When ferroelectric sodium nitrite is calculated with HSE06, the calculated direct band gap is 4.59 eV. When it is measured, the optical gap is 3.22 eV (77 K, optical absorption onset).
When Sr3Ge2O7 (space group I4/mmm, tetragonal) is calculated with HSE06, the calculated direct band gap is 3.94 eV.